Calculated properties

Tl2MnAuBr6 (thallium manganese gold bromide) in P1 was studied in r2SCAN+U+rVV10 shifted to the HSE06 gap, where its index of refraction at 589 nm along a principal axis tilted 30° from a equals 1.71, its refractive index at 589 nm in a direction 36° from the b axis equals 2.02 and its refractive index at 589 nm at 49° to the c axis equals 2.20. Sr3Fe2RhO9 (strontium iron rhodium oxide) in P-3m1 was studied in r2SCAN+U shifted to the HSE06 gap, where its n_⊥c (λ = 589 nm) equals 2.14 and its refractive index along the c axis at 589 nm equals 3.14. Within r2SCAN shifted to the HSE06 gap, K4MgH6 (potassium magnesium hydride) in P4/mnc is found to have a n_⊥c (λ = 589 nm) of 1.66 and a refractive index along the c axis at 589 nm of 1.65. Sr6Ga2RuO12 (strontium gallium ruthenium oxide) in C2/m was studied in r2SCAN shifted to the HSE06 gap, where its index of refraction at 589 nm along a principal axis tilted 40° from a equals 2.01, its refractive index n for 589 nm light polarised normal to (001) equals 2.15 and its refractive index at 589 nm in a direction 39° from the b axis equals 2.76. Within r2SCAN shifted to the HSE06 gap, KNaGa2H8 (potassium sodium gallium hydride) in R-3m is found to have a n_⊥c (λ = 589 nm) of 1.73 and a refractive index along the c axis at 589 nm of 1.71. Within r2SCAN shifted to the HSE06 gap, Na2In2(HPO4)4·H2O in P-1 is found to have an index of refraction at 589 nm along a principal axis tilted 16° from a of 1.57, a refractive index at 589 nm at 20° to the c axis of 1.57 and a refractive index at 589 nm in a direction 45° from the b axis of 1.58. K2TbDyS4 in P2/m was studied in r2SCAN+rVV10 shifted to the HSE06 gap, where its refractive index n for 589 nm light polarised normal to (001) equals 2.18, its real part of the refractive index for E ∥ b at 589 nm equals 2.31 and its index of refraction along a at a wavelength of 589 nm equals 2.31. Within r2SCAN+U+rVV10 shifted to the HSE06 gap, TiNbI6 (titanium niobium iodide) in C2/m is found to have a refractive index along the c axis at 589 nm of 1.47, an index of refraction along a at a wavelength of 589 nm of 2.44 and a real part of the refractive index for E ∥ b at 589 nm of 2.46. NaNpMo2O8 (sodium neptunium molybdenum oxide) in I-4 was studied in r2SCAN shifted to the HSE06 gap, where its n_⊥c (λ = 589 nm) equals 2.52 and its refractive index along the c axis at 589 nm equals 2.70. Within r2SCAN+rVV10 shifted to the HSE06 gap, RhPBr2 in P3m1 is found to have a n_⊥c (λ = 589 nm) of 3.13 and a refractive index along the c axis at 589 nm of 2.99. Within r2SCAN+U shifted to the HSE06 gap, CsLuMnO3 in Cmcm is found to have an index of refraction along a at a wavelength of 589 nm of 1.97, a real part of the refractive index for E ∥ b at 589 nm of 1.89 and a refractive index along the c axis at 589 nm of 1.94. CsAuS2 (cesium gold sulfide) in P4/mbm was studied in r2SCAN+rVV10 shifted to the HSE06 gap, where its n_⊥c (λ = 589 nm) equals 2.35 and its refractive index along the c axis at 589 nm equals 3.31. AlSbO3 in P2_12_12_1 was studied in r2SCAN+rVV10 shifted to the HSE06 gap, where its index of refraction along a at a wavelength of 589 nm equals 1.89, its real part of the refractive index for E ∥ b at 589 nm equals 1.93 and its refractive index along the c axis at 589 nm equals 1.84. Rb3PuF7 (rubidium plutonium fluoride) in Cm was studied in r2SCAN shifted to the HSE06 gap, where its principal refractive index at 589 nm (axis close to the bc-plane normal) equals 1.44, its refractive index at 589 nm at 4° to the c axis equals 1.45 and its real part of the refractive index for E ∥ b at 589 nm equals 1.45. Measurements on ZnSb (Pbca) find a refractive index of 4.3 (single crystal, along c, polarised mid-infrared interference fringes). Within r2SCAN+rVV10 shifted to the HSE06 gap, zinc monoantimonide in P2_1/c is found to have a refractive index at 589 nm at 47° to the c axis of 4.23, an index of refraction at 589 nm along a principal axis tilted 14° from a of 4.37 and a real part of the refractive index for E ∥ b at 589 nm of 5.91. NiCoMnF6 (nickel cobalt manganese fluoride) in P4_2nm was studied in r2SCAN+U shifted to the HSE06 gap, where its n_⊥c (λ = 589 nm) equals 1.54 and its refractive index along the c axis at 589 nm equals 1.55. LaIrSbO6 in P312 was studied in r2SCAN shifted to the HSE06 gap, where its n_⊥c (λ = 589 nm) equals 2.40 and its refractive index along the c axis at 589 nm equals 1.99. Within r2SCAN+U+rVV10 shifted to the HSE06 gap, KLiFeCl5 (potassium lithium iron chloride) in C2/c is found to have an index of refraction at 589 nm along a principal axis tilted 13° from a of 1.79, a real part of the refractive index for E ∥ b at 589 nm of 1.82 and a refractive index at 589 nm at 33° to the c axis of 1.86. CH3KN2O in Pbca was studied in r2SCAN+rVV10 shifted to the HSE06 gap, where its index of refraction along a at a wavelength of 589 nm equals 1.65, its real part of the refractive index for E ∥ b at 589 nm equals 1.59 and its refractive index along the c axis at 589 nm equals 1.67. Ca8AuAs5 (calcium gold arsenide) in I-4 was studied in r2SCAN+rVV10 shifted to the HSE06 gap, where its n_⊥c (λ = 589 nm) equals 4.07 and its refractive index along the c axis at 589 nm equals 3.84. C16H26Cu2N4O12 in P-1 was studied in r2SCAN+rVV10 shifted to the HSE06 gap, where its refractive index at 589 nm in a direction 25° from the b axis equals 1.54, its index of refraction at 589 nm along a principal axis tilted 42° from a equals 1.68 and its refractive index at 589 nm at 25° to the c axis equals 1.78. KHg2RuBr8 (potassium mercury ruthenium bromide) in P-1 was studied in r2SCAN+rVV10 shifted to the HSE06 gap, where its refractive index at 589 nm in a direction 10° from the b axis equals 2.05, its index of refraction at 589 nm along a principal axis tilted 37° from a equals 2.33 and its refractive index at 589 nm at 49° to the c axis equals 2.41. Within r2SCAN shifted to the HSE06 gap, Li6OF4 in Cmcm is found to have an index of refraction along a at a wavelength of 589 nm of 1.44, a real part of the refractive index for E ∥ b at 589 nm of 1.47 and a refractive index along the c axis at 589 nm of 1.47. Within r2SCAN+U shifted to the HSE06 gap, Na3V(CO3)(PO4) in P2_1/m is found to have a real part of the refractive index for E ∥ b at 589 nm of 1.56, a principal refractive index at 589 nm (axis close to the bc-plane normal) of 1.63 and a refractive index at 589 nm at 5° to the c axis of 1.65.